First-principles data

Pb$_{3}$Ge$_{5}$ (#38) by HSE06 -> Debye temperature from elastic wave velocities 208.7 K
BaLaNi$_{2}$As$_{2}$ (#164) by PBEsol -> E$_{form}$ -0.93 eV per atom
CaFCl (R-3m) by SevenNet-0+D3(BJ) (machine-learned potential) -> frequency of the highest optical mode at Γ in the computed cell 314.4 1/cm
LiZn$_{2}$AlSe$_{4}$ (#82) by r2SCAN (remark: without LO-TO splitting) -> highest-frequency Γ mode without LO–TO splitting 384 1/cm
L12 VNi$_{3}$ by r2SCAN -> spin polarization near the Fermi level 76.69 %, frequency of the highest optical mode at Γ in the computed cell 281.9 1/cm, largest single-site spin moment (m$_{max}$) 1.116 Bohr magnetons
La3YBi4 (Cmmm), +2.25% shear strain between [100] and [001] by HSE06 (remark: without LO-TO splitting) -> highest-frequency Γ mode without LO–TO splitting 151 1/cm
Pd$_{2}$Ni$_{4}$ZnCd$_{5}$ (#139) by rev-vdW-DF2 (remark: doubtful: it includes the strain energy of another functional's geometry) -> E$_{form}$ -0.13 eV per atom
zinc aluminate spinel (#227), (001) biaxial strain, ε = -1% by r2SCAN -> average volume per atom 9.3 A^3/atom [experimental value: unstrained ZnAl2O4 (Fd-3m): volume = 9.46 Å³/atom (diffraction)]
GaAl$_{3}$Sb$_{4}$ (#25) by HSE06 -> calculated band-gap energy 1.39 eV
TaPdCu (#187) by HSE06 (remark: without LO-TO splitting) -> highest-frequency Γ mode without LO–TO splitting 248 1/cm
CeCuSi (#194) by PBEsol+U -> calculated band-gap energy 0.00 eV
Sc$_{5}$N$_{4}$ (#166) by r²SCAN+D3(BJ) (remark: without LO-TO splitting) -> highest-frequency Γ mode without LO–TO splitting 616 1/cm
Sr2PdIn3 (Cm) by r2SCAN -> dimensionless electron–phonon coupling λ$_{el}$-ph 0.274, electron mean free path at 300 K 12.46 nm
CsRbV$_{2}$N$_{4}$ (#216), uniaxial [110] strain of +2% by r2SCAN -> strain energy 2.790 meV atom⁻¹, stress along the uniaxial loading direction (positive for tension) 2.542 GPa
Zr$_{2}$NbN (#194) by PET-OMAD-S (machine-learned potential) -> average volume per atom 16.4 A^3/atom
MgYZn$_{4}$ (#71) by rev-vdW-DF2 -> E$_{form}$ -0.26 eV per atom
BaMgAl (#139) by PBEsol (remark: without LO-TO splitting) -> highest-frequency Γ mode without LO–TO splitting 293 1/cm
BaLaZn2Ga2 (P-3m1) by PBEsol -> bulk resistivity at room temperature 48.2 μΩ·cm
BaSr2Hf3O9 (P4/mmm) by PBEsol (remark: doubtful) -> hole effective mass (harmonic mean over directions) 1.325 mₑ
MgTiIrGa (F-43m), +2% uniaxial strain along [111], other dimensions held by r2SCAN -> calculated minimum vertical band gap 1.302 eV
PbCu$_{2}$O$_{3}$ (#65) by MACE-MPA-0 (machine-learned potential) -> frequency of the lowest Γ-point optical mode (negative values denote imaginary frequencies) -152.4 1/cm
LaNiAl$_{4}$Ge$_{2}$ (#166) by PBEsol -> density of states within about 0.2 eV of the Fermi energy 0.234 states/eV per atom, modulus of rigidity (Hill average) 53.98 GPa, VRH Young's modulus 134.9 GPa, elastic tensor component C$_{11}$ 169.2 GPa, elastic tensor component C$_{12}$ 52.60 GPa, elastic tensor component C$_{13}$ 50.35 GPa
CaZnIn (#139) by r²SCAN+SOC -> E$_{form}$ -0.35 eV per atom
In$_{5}$As$_{4}$Sb (#160), under uniaxial strain of +1.5% in the [11$\bar{2}$0] direction, other dimensions fixed by r2SCAN (remark: without LO-TO splitting) -> highest-frequency Γ mode without LO–TO splitting 220 1/cm
Ag$_{2}$In$_{2}$SeS$_{3}$ (#5), (001) biaxial strain, ε = +0.5% by SevenNet-l3i5 (machine-learned potential) -> strain energy 0.252 meV atom⁻¹, average in-plane normal stress (+ tensile, − compressive) 0.308 GPa
HfPtSi (F-43m) by r2SCAN -> hole effective mass (harmonic mean over directions) 0.401 mₑ
Sc$_{2}$InGaN$_{4}$ (#12) by PET-OMat-S (machine-learned potential) -> average volume per atom 11.5 A^3/atom
Mg2CdZnS4 (R3m) by PBEsol (remark: doubtful: two programs disagree under PBEsol) -> hole effective mass (harmonic mean over directions) 1.173 mₑ
Sr$_{2}$CdSb$_{2}$ (#36) by PBEsol -> frequency of the lowest Γ-point optical mode (negative values denote imaginary frequencies) 50.93 1/cm, directionally averaged lattice thermal conductivity κ$_{L}$ at 300 K 1.194 W/m-K, average lattice thermal conductivity of the isotopically pure crystal at 300 K 1.196 W/m-K
InGa$_{2}$AsBi$_{2}$ (#119), keeping the InGa$_{2}$AsSb$_{2}$ lattice by r2SCAN -> mean nearest-neighbor separation 2.610 Å, ⟨d⟩ from the Bi site to its 4 NNs 2.733 Å
NaBrF2 (P63/mmc) by DD-r²SCANH -> calculated minimum vertical band gap 5.678 eV
MgSnS$_{2}$ (#166), at 2 GPa by PBEsol -> frequency of the lowest Γ-point optical mode (negative values denote imaginary frequencies) 64.88 1/cm